First-principles data

LuNi2TaO6 (space group R3, No. 146); CHGNet 0.3.0 (machine-learned potential); V/N 11.5 Å³/atom
Hf3NiP (space group Cmcm, No. 63); DFT (LDA); electronic density of states near the Fermi level (within about 0.2 eV) 0.511 states/eV per atom
Nb2Mn3Al (space group Cmmm, No. 65); PET-OMat-S (machine-learned potential); V/N 14.0 Å³/atom
lithium niobate (space group R-3c, No. 167), in the LiUO3 lattice; DFT-PBEsol; bulk modulus 54 GPa [experiment: unstrained LiNbO3 (R3c): bulk modulus 115.4 GPa (single crystal, 298 K, constant E, Reuss value from measured single-crystal elastic constants)]
Sr2CdAuZn4 (space group Pm, No. 6); DFT-PBEsol (remark: doubtful: it relaxed to a cell whose proportions differ from the given one's by over 8%); ΔE_f -0.29 eV per atom
Cd3SnTe3S (space group Cm, No. 8); DFT-HSE06; calculated smallest direct gap 1.425 eV
Sr4PBiS (space group I4mm); DFT-HSE06; calculated smallest direct gap 1.053 eV
CoNiCu3 (space group Imm2, No. 44), external pressure of 20 GPa; OFR2; magnetization M 0.38 Bohr magnetons per atom
Sr5La (space group P4/mmm); DFT-PBEsol; V/N 48.1 Å³/atom
Sr2LaNbO6 (space group C2/m, No. 12); vdW-DF2; ΔE_f -3.45 eV per atom
CaPbHgO2Cl2 (space group Cm, No. 8); DFT-PBEsol; bulk modulus 47 GPa
copper aluminum ditelluride (space group I-42d, No. 122), -0.75% axial strain in the [001] direction; DFT-HSE06; V/N 27.6 Å³/atom
Sr2ScRuO6 (space group Fm-3m); optPBE-vdW (remark: not the ground state); electronic density of states near the Fermi level (within about 0.4 eV) 0.257 states/eV per atom; spin polarization near the Fermi level 26.68 %; largest local spin magnetic moment μ_spin 1.776 Bohr magnetons [experiment: Sr2ScRuO6 (P21/c): ordered moment 1.97 μB (for Ru, 3 K, neutron powder diffraction)]
CrPd6Au2 (space group C2/m); HSE12s (remark: not the ground state); electronic density of states near the Fermi level (within about 0.2 eV) 0.347 states/eV per atom; spin polarization near the Fermi level 29.82 %; largest local spin magnetic moment μ_spin 3.716 Bohr magnetons
Cr2Ga2Se5 (space group P-3m1, No. 164); rVV10; Hill-averaged Poisson ratio 0.309
lithium disulfide (space group I4/mmm, No. 139); TASK (remark: doubtful); electron effective mass m* 1.03 m_e
AuAgBr5 (space group C2/m, No. 12), +1.6% biaxial (100) strain at constant perpendicular cell length; r2SCAN+D3(BJ); electronic density of states near the Fermi level (within about 0.2 eV) 0.359 states/eV per atom; ΔE vs. the undeformed cell 2.981 meV atom⁻¹; average in-plane normal stress (+ tensile, − compressive) 0.914 GPa
Sr2Ge3Se8 (space group C2/m, No. 12); DFT-r2SCAN; ΔE_f -0.72 eV per atom
Zr4S5Te3 (space group Pm), on the lattice of Pt4S5Te3; r2SCAN+D3(BJ) (remark: doubtful: a control may not isolate what it is meant to, or may not be quite as described); average distance from each atom to its closest neighbor 2.557 Å; average distance from the Zr site to its 6 nearest neighbors 2.630 Å
Cu6SnMoS8 (space group F-43m); MACE-MPA-0 (machine-learned potential); arithmetic mean of the Voigt and Reuss shear moduli 20.24 GPa; E_Hill 54.09 GPa; elastic constant C11 72.54 GPa; elastic constant C12 46.14 GPa; elastic constant C44 26.96 GPa; Hill-averaged Poisson ratio 0.336
ZrRuMnAl (space group F-43m, No. 216), -1.6% axial strain in the [001] direction; DFT-PBEsol; orbital magnetic moment of the most magnetic element 0.064 Bohr magnetons; ΔE vs. the undeformed cell 2.045 meV atom⁻¹; uniaxial normal stress (compression negative) -2.797 GPa
C14H22CuN4 (space group P-1, No. 2); M06-SX; largest local spin magnetic moment μ_spin 0.690 Bohr magnetons
BaAgGa6 (space group P4/mmm, No. 123); DFT-PBEsol; a-axis length 4.562 Å; lattice parameter c 7.888 Å; density 6.712 g cm⁻³; average distance from each atom to its closest neighbor 2.716 Å
RuCo2Pt5Ni2 (space group P2/m, No. 10); optB86b-vdW (remark: doubtful: it includes the strain energy of another functional's geometry); ΔE_f -0.03 eV per atom